SevenNet-l3i5 (machine-learned potential) gives CoFe (Cmmm) (+2.25% uniaxial strain along [001], other dimensions held) an energy relative to the unstrained structure of 6.869 meV atom⁻¹ and a uniaxial stress σ (positive in tension) of 8.635 GPa.
LDA gives ordered Si0.5Ge0.25Sn0.25 (P-4m2) (-2.4% biaxial strain in the (001) plane) an energy relative to the unstrained structure of 11.42 meV atom⁻¹ and a direction-averaged in-plane stress σip (positive for tension) of -3.288 GPa.
PBE predicts that ordered CdSn0.5Ge0.5O3 (R3) (remark: without LO-TO splitting) has a highest-frequency Γ mode without LO–TO splitting of 667 cm-1.
MACE-MPA-0 (machine-learned potential) predicts that TaNb2C3 (Cmmm) (remark: without LO-TO splitting) has a highest-frequency Γ mode without LO–TO splitting of 604 cm-1.
PBEsol gives Cd4SeTe3 (R3m) (+3% biaxial strain in the (10-10) plane) an average volume per atom of 33.6 Å³/atom.
PBE gives elemental silver (I4/mmm) a theoretical density of 9.959 g/cm^3, a mean nearest-neighbour distance of 2.863 angstrom, a unit cell dimension a of 3.394 angstrom, a cell parameter along the c axis of 3.123 angstrom and a minimum nearest-neighbour distance for Ag of 2.863 angstrom. In the lab, Ag (cubic close-packed, Fm-3m) shows a density of 10.5 g/cm³.
r²SCAN+SOC predicts that cubic palladium diselenide has a DOS near EF (about ±0.4 eV) of 0.539 states/eV per atom.
PBE+U gives GdAuCu4Zn (Pnma) a unit cell dimension a of 8.269 angstrom, a unit-cell parameter b of 5.074 angstrom and a cell parameter along the c axis of 10.46 angstrom.
PBEsol gives ordered Hf1.5Zr1.5Al3C5 (P-3m1) (-1% uniaxial strain along [0001]) a DOS near EF (about ±0.4 eV) of 0.091 states/eV per atom, an energy relative to the unstrained structure of 1.369 meV atom⁻¹ and a uniaxial stress σ (positive in tension) of -3.482 GPa.
GFN1-xTB (tight binding) gives ordered InP0.5As0.5 (P-4m2) (+2% uniaxial strain along [001], other dimensions held) a lowest optical phonon frequency at Γ (imaginary shown as negative) of 40.63 cm-1.
PBEsol gives ordered Ta0.5Nb0.5C (P-6m2) (+4.5% shear strain between [11-20] and [1-100]) a DOS near EF (about ±0.2 eV) of 0.804 states/eV per atom, a Fermi velocity averaged over the Fermi surface of 3.438 10⁵ m/s, an energy relative to the unstrained structure of 11.54 meV atom⁻¹ and a shearing stress of 7.238 GPa.
PET-OMat-S (machine-learned potential) predicts that Ta3VO8 (Cmmm) (remark: without LO-TO splitting) has a highest-frequency Γ mode without LO–TO splitting of 757 cm-1.
rev-vdW-DF2 gives ordered W0.5Mo0.5Te2 (P-6m2) a polycrystalline shear modulus in the Voigt-Reuss-Hill approximation of 32.10 GPa, a VRH Young's modulus of 76.06 GPa, a C11 of 129.8 GPa, a C12 of 28.40 GPa and a C13 of 11.83 GPa.
PBEsol predicts that Sr3CoIrO6 (R-3c) (+4.5% biaxial strain in the (0001) plane) has a magnetic moment per atom of 0.36 μ_B/atom.
SCAN gives VFe (Pm-3m) (remark: doubtful) an average volume per atom of 12.6 Å³/atom. When it is measured, the volume is 12.32 Å³/atom (diffraction).
PBEsol predicts that Ba3Ag2 (R-3) has a DOS near EF (about ±0.4 eV) of 0.909 states/eV per atom.